Q: What does RPBE give for LiV3O8 (space group P21/m) (remark: without LO-TO splitting)?
A: The highest optical phonon frequency at Γ is 1015 cm-1.

Q: What does B3LYP give for orthorhombic strontium bismuth niobium oxide (remark: without LO-TO splitting)?
A: The highest optical phonon frequency at Γ is 876 cm-1.

Experiment gives CuGaS2 (I-42d) a highest zone-centre phonon of 372 cm⁻¹ (chalcopyrite, Raman spectroscopy).
Q: What does GGA-PBE give for chalcopyrite CuGaS2 (space group I-42d) (remark: without LO-TO splitting)?
A: The highest optical phonon frequency at Γ is 339 cm-1.

Q: What does revTPSS give for Rb2ZrF6 (rubidium hexafluorozirconate) (space group P-3m1, no. 164) (remark: without LO-TO splitting)?
A: The highest optical phonon frequency at Γ is 562 cm-1.